First-principles data

Hf2Ge (I4/mcm), -1% biaxial strain in the (001) plane by HISS => lowest zone-center optical phonon frequency (negative if imaginary) 87.29 cm^-1
V3WS8 (P-6m2) by HSE06+D3(BJ) => lowest zone-center optical phonon frequency (negative if imaginary) 25.53 cm^-1
SnBa2F6 (Immm) by r²SCAN => lowest zone-center optical phonon frequency (negative if imaginary) -142.1 cm^-1, mean electronic dielectric constant ε∞ 2.664, polarization-averaged long-wavelength refractive index 1.632
Cd4S3Te (Cm) by PBEsol => lowest zone-center optical phonon frequency (negative if imaginary) 29.29 cm^-1
InNbO4 (P2/c), at 2 GPa by HSE06 => lowest zone-center optical phonon frequency (negative if imaginary) 121.3 cm^-1
Al2PSb (C2/m) by r²SCAN => lowest zone-center optical phonon frequency (negative if imaginary) 112.0 cm^-1
GeO2 (Pna21), under uniaxial strain of +0.5% in the [100] direction by PBEsol => lowest zone-center optical phonon frequency (negative if imaginary) 85.44 cm^-1, mean electronic dielectric constant ε∞ 2.878, polarization-averaged long-wavelength refractive index 1.696; vs observed: unstrained GeO2 (P42/mnm): electronic permittivity = 4.4 (along c); unstrained GeO2 (crystalline, 4-coordinated Ge, P3121): refractive index = 1.708 (at 589 nm, mean over crystal directions if anisotropic)
ScYSi2 (Amm2) by HSE06 => lowest zone-center optical phonon frequency (negative if imaginary) 175.6 cm^-1
FeTlB2O6 (R-3), lattice parameters set to InFeB2O6 values by PBEsol => lowest zone-center optical phonon frequency (negative if imaginary) 135.7 cm^-1
SrCs2F4 (I4/mmm), pressure: 2 GPa by HSE06 => lowest zone-center optical phonon frequency (negative if imaginary) 38.44 cm^-1
AgCaSeBr (R-3m), lattice parameters set to CaAgSeI values by SevenNet-0+D3(BJ) (machine-learned potential) => lowest zone-center optical phonon frequency (negative if imaginary) 28.95 cm^-1
Ti2WCu (P4/mmm) by HSE06 => lowest zone-center optical phonon frequency (negative if imaginary) 139.5 cm^-1
YGe3 (Pm-3m) by HSE06 => lowest zone-center optical phonon frequency (negative if imaginary) -27.58 cm^-1
BaScGeF (P4/nmm) by r²SCAN => lowest zone-center optical phonon frequency (negative if imaginary) 52.35 cm^-1
ZnCdMg2Te4 (Pmm2) by PET-OMAD-S (machine-learned potential) => lowest zone-center optical phonon frequency (negative if imaginary) 33.38 cm^-1
Rb2HfCl4Br2 (I4/mmm) by PBEsol => lowest zone-center optical phonon frequency (negative if imaginary) -26.60 cm^-1, mean electronic dielectric constant ε∞ 3.158, polarization-averaged long-wavelength refractive index 1.777, birefringence Δn (ne − no) 0.047
Al2Ca3As4 (C2/c), (010) biaxial strain, ε = +1.2% by HSE06 => lowest zone-center optical phonon frequency (negative if imaginary) 60.76 cm^-1
Ru2LaSiAs (I4mm), (001) biaxial strain, ε = +0.5% by PBEsol => lowest zone-center optical phonon frequency (negative if imaginary) 116.8 cm^-1
IBr3 (P-1), pressure: 1 GPa by r2SCAN+D3(BJ) => lowest zone-center optical phonon frequency (negative if imaginary) 43.98 cm^-1
PbCd2SeTe2 (Cm), +1.5% uniaxial strain along [010] by PBEsol => lowest zone-center optical phonon frequency (negative if imaginary) 21.72 cm^-1, mean electronic dielectric constant ε∞ 8.672, polarization-averaged long-wavelength refractive index 2.945
ZnCdTl2F6 (Fm-3m) by PET-MAD-S 1.6 (machine-learned potential) => lowest zone-center optical phonon frequency (negative if imaginary) 38.29 cm^-1
InZnF6 (R-3), applied [0001]–[1-100] shear of +1.8% by r²SCAN => lowest zone-center optical phonon frequency (negative if imaginary) 112.0 cm^-1
AlLuO3 (Imma) by PBEsol => lowest zone-center optical phonon frequency (negative if imaginary) 75.81 cm^-1
AlGa5N6 (P3m1) by PBEsol => lowest zone-center optical phonon frequency (negative if imaginary) 77.78 cm^-1, lattice thermal conductivity (κxx + κyy + κzz)/3 at 300 K 145.4 W/m·K, lattice thermal conductivity perpendicular to the c axis at 300 K 170.5 W/m·K, mean phonon thermal conductivity κph at 300 K, excluding phonon-isotope scattering 163.8 W/m·K